| compound | symmetry | system | observed | functional | result |
|---|---|---|---|---|---|
| Mo2Ti3 | #166 | - | - | r2SCAN | ΔEf -0.05 eV atom⁻¹ |
| Ni4FeY | #65 | - | Ni4FeY (alloy, P6/mmm): saturation moment per atom 0.6667 μB (4 K, magnetometry up to 21 kOe) | r2SCAN | largest local moment 2.97 μB; saturation magnetisation μ_0M_s 0.62 T; Fermi-level spin polarization magnitude 40 %; E(lowest non-FM order) − E(FM) 62 meV per magnetic atom |
| Ba2NiPtO6 | P-3m1 | - | - | a learned potential, on slabs that it relaxed and DFT didn't | weighted surface energy ⟨γ⟩ from the Wulff construction (slabs optimised with an ML potential, not with DFT) 0.92 J m⁻²; area fraction of the dominant facet family in the Wulff shape (MLIP-relaxed slabs, no DFT relaxation) 72 %; Wulff shape flatness (MLIP-relaxed slabs, no DFT relaxation) 1; elongation of the Wulff construction from slabs optimized with a machine learning interatomic potential but not with DFT 2.45; Wulff shape sphericity (MLIP-relaxed slabs, no DFT relaxation) 0.84 |
| (001) TlNi8Nb2Sb2 surface | #139 | nonmagnetic calculation | - | r2SCAN | work function φ 2.97 eV |
| TlCa2V3O10 | P21/m | - | - | HSE06 | computed energy band gap 4.12 eV |
| NiCo3 | #129 | - | - | r2SCAN | largest local moment 2.00 μB; saturation magnetisation μ_0M_s 1.70 T; Fermi-level spin polarization magnitude 66 %; E(lowest non-FM order) − E(FM) 16 meV per magnetic atom |
| V2Ba3O7 | #139 | - | - | r²SCAN+U | largest local moment 0.76 μB; saturation magnetisation μ_0M_s 0.00 T; E(lowest non-FM order) − E(FM) -51 meV per magnetic atom |
| (011) rubidium tetraiodozincate surface | #11 | - | - | r2SCAN | IP 5.96 eV |